formula	symmetry	system	theory	remark	result	measured
ZnTe	F-43m	-	DFT (PBEsol)	-	Hill-averaged Poisson ratio 0.298; polycrystalline longitudinal sound velocity 3.826 km s⁻¹; vt (polycrystal) 2.052 km s⁻¹; Debye temperature derived from elastic moduli 224.9 K	Poisson's ratio 0.31, longitudinal speed of sound 3.8 km/s (298 K), Debye temperature 226 K (sphalerite, 0 K)
zincblende CdSe	F-43m	biaxial ε∥ = +2.4%, (111) plane	Stillinger-Weber (force field)	-	energy difference ΔE with respect to the unstrained lattice 10.85 meV/atom; average in-plane normal stress (+ tensile, − compressive) 2.538 GPa	-
Si5Sn	R32	-	PBE+rVV10L	doubtful: it includes the strain energy of another functional's geometry	ΔEf 0.4 eV atom⁻¹	-
hcp Cd	P63/mmc	-	DFT (r2SCAN)	doubtful: it relaxed to a cell whose proportions differ from the given one's by over 8%	average DOS within approximately ±0.2 eV of the Fermi level 0.257 states/eV per atom; Fermi velocity averaged over the Fermi surface 12.88 10⁵ m/s	-
B3 ZnO	-	pressure: 9 GPa	DFT (PBEsol)	-	unit-cell parameter a 4.469 Å; mass density 6.055 g/cm^3; average distance from each atom to its closest neighbor 1.935 Å; shortest O nearest-neighbour distance 1.935 Å; maximum first-shell O–neighbour separation r_max 1.935 Å; ΔV/V0 -5.274 %	ZnO (P63mc) at ambient pressure: density 5.6 g/cm³ (pigment); ZnO (zinc blende, F-43m) at ambient pressure: a = 4.463 Å
ε-ZrH2	I4/mmm	-	DFT (PBE)	-	basal-plane ρλ 20.78 10⁻¹⁶ Ω m²; ρ0λ along c 18.83 10⁻¹⁶ Ω m²	-
ZrHf2C3	P-3m1	-	PET-OMAD-S (machine-learned potential)	-	second-order elastic constant C44 178.9 GPa; Hill-averaged Poisson ratio 0.221; polycrystalline longitudinal sound velocity 6.310 km s⁻¹; vt (polycrystal) 3.779 km s⁻¹; Debye temperature derived from elastic moduli 537.7 K	-
ordered W0.5Mo2.5Pt	P-4m2	-	DFT (r2SCAN)	-	ΔEf -0.1 eV atom⁻¹	-
GaBAs2	P-4m2	biaxial ε∥ = +2.4%, (001) plane	DFT-LDA	-	calculated band-gap energy 0.5 eV	-
wurtzite ZnS	P63mc	+1.5% biaxial strain in the (0001) plane	DFT (PBEsol)	-	Hill-averaged shear modulus GH 33.64 GPa; Hill-averaged Young's modulus 87.42 GPa; second-order elastic constant C11 119.0 GPa; second-order elastic constant C12 53.20 GPa; second-order elastic constant C13 42.34 GPa	unstrained ZnS (P63mc): shear modulus 33.3 GPa (single crystal), Young's modulus 87.3 GPa (single crystal), C11 131.2 GPa, C12 59 GPa (single crystal, ultrasonic), C13 45 GPa (single crystal, ultrasonic)
antifluorite Mg2Ge	-	-	DFT (PBEsol)	-	unit-cell parameter a 6.359 Å; mass density 3.131 g/cm^3; average distance from each atom to its closest neighbor 2.754 Å; mean separation ⟨d⟩ between germanium and its 8 closest neighbors 2.754 Å	a = 6.38 Å (300 K), density 3.08 g/cm³ (antifluorite)
CdCl2-type CdBr2	R-3m	+4.5% uniaxial deformation along [11-20]	DFT-LDA	-	calculated Eg (direct) 2.631 eV	unstrained CdBr2 (R-3m): band gap 4.47 eV
2H-LiNbS2	P63/mmc	at 3 GPa	DFT (PBEsol)	-	ΔV/V0 -3.162 %	-
Ir3Hf	Pm-3m	biaxial ε∥ = +2.4%, (001) plane	DFT (PBEsol)	-	lowest zone-center optical phonon frequency (negative if imaginary) 121.7 cm^-1; ab-plane electron-phonon resistivity at 300 K 11.41 μΩ-cm; phonon-limited resistivity along the c axis at 300 K 10.72 μΩ-cm; electron-phonon mass enhancement parameter λ 0.365; electron mean free path λ (300 K) 8.979 nm	-
wurtzite AlN	P6_3mc	biaxial ε∥ = +1%, (0001) plane	PBE+D3(BJ)	-	volume per atom 11 Å^3/atom	unstrained AlN (P63mc): volume 10.43 Å³/atom (diffraction)
RhCuO2	R-3m	-	GLLB-SC	-	calculated band-gap energy 1.2 eV	band gap 1.9 eV (3-layer polytype, powder, absorption edge in diffuse reflectance)
ZrSiC2	R3m	-	DFT (PBE)	doubtful: it includes the strain energy of another functional's geometry	ΔEf 0.0 eV atom⁻¹	-
CaF2-type Ga2Pt	-	-	DFT (PBEsol)	-	ΔEf -0.6 eV atom⁻¹	-
rocksalt YS	Fm-3m	-	DFT (PBEsol)	-	average DOS within approximately ±0.2 eV of the Fermi level 0.443 states/eV per atom; Fermi velocity averaged over the Fermi surface 8.944 10⁵ m/s; Hill-averaged shear modulus GH 47.40 GPa; Hill-averaged Young's modulus 123.5 GPa; second-order elastic constant C11 256.3 GPa; second-order elastic constant C12 27.75 GPa	shear modulus 48.88 GPa (single crystal, isotropic average of ultrasonic single-crystal elastic constants), Young's modulus 125.5 GPa (single crystal, isotropic average of ultrasonic single-crystal elastic constants), C11 250 GPa, C12 20 GPa
AlH3	R-3c	pressure: 20 GPa	DFT (PBEsol)	-	unit-cell parameter a 3.907 Å; lattice constant c 11.03 Å; mass density 2.051 g/cm^3; average distance from each atom to its closest neighbor 1.664 Å; shortest H nearest-neighbour distance 1.664 Å; maximum first-shell H–neighbour separation r_max 1.664 Å	AlH3 (R-3c) at ambient pressure: a = 4.449, c = 11.804 Å (powder); AlH3 (α, R-3c) at ambient pressure: density 1.477 g/cm³
dolomite (MgCaC2O6)	-	biaxial ε∥ = -3%, (0001) plane	DFT (PBEsol)	-	lattice strain Δd/d0 of the (0001) planes 3.551 %	-
rocksalt SrSe	Fm-3m	-	DFT (PBE)	-	hole conductivity effective mass (directional harmonic mean) 0.435 m0; Hill-averaged shear modulus GH 27.13 GPa; Hill-averaged Young's modulus 66.75 GPa; second-order elastic constant C11 93.02 GPa; second-order elastic constant C12 15.33 GPa	-
zinc-blende GaAs	F-43m	-1.2% uniaxial strain along [110]	PET-OMAD-S (machine-learned potential)	without LO-TO splitting	maximum zone-center phonon frequency (no LO-TO splitting) 259 cm^-1	unstrained GaAs (F-43m): highest zone-centre phonon 269 cm⁻¹ (far-infrared ellipsometry)
KSnAs	P63mc	-	PET-MAD-S 1.6 (machine-learned potential)	-	volume per atom 31 Å^3/atom	volume 31.13 Å³/atom (diffraction)
ordered Ga0.25Sc0.25In0.5N	R-3m	-	PET-OMAD-S (machine-learned potential)	-	volume per atom 11 Å^3/atom	-
B2AsSb	P-4m2	under biaxial strain of +3.6% in the (001) plane, other dimensions fixed	DFT (PBEsol)	without LO-TO splitting	maximum zone-center phonon frequency (no LO-TO splitting) 619 cm^-1	-
ScLiS2	R-3m	pressure: 2 GPa	optB88-vdW	-	hole conductivity effective mass (directional harmonic mean) 0.592 m0	-
Ir3Ag	Pm-3m	-	DFT (PBEsol)	-	B0 300 GPa	-
cubic CdF2	-	-	HSE06@PBE	-	calculated band-gap energy 5.1 eV	band gap 8.0 eV (approximate value)
Ti2Li	I4/mmm	-	DFT (PBEsol)	-	ab-plane electron-phonon resistivity at 300 K 26.81 μΩ-cm; phonon-limited resistivity along the c axis at 300 K 26.25 μΩ-cm; electron-phonon mass enhancement parameter λ 0.301; electron mean free path λ (300 K) 6.581 nm	-
NbAlCO	P3m1	-	MACE-MPA-0 (machine-learned potential)	-	volume per atom 13 Å^3/atom	-
ilmenite-type MgGeO3	R-3	-	DFT (PBEsol)	-	electron effective mass m* 0.33 m0	-